DFT results

DFT-PBEsol predicts that YLu3S8 (P1) (on the lattice of YSc3S8) has a static relative permittivity of 12.
DFT (r2SCAN) predicts that ZnTe (F-43m) has a static relative permittivity of 11. When it is measured, the static permittivity is 10.1.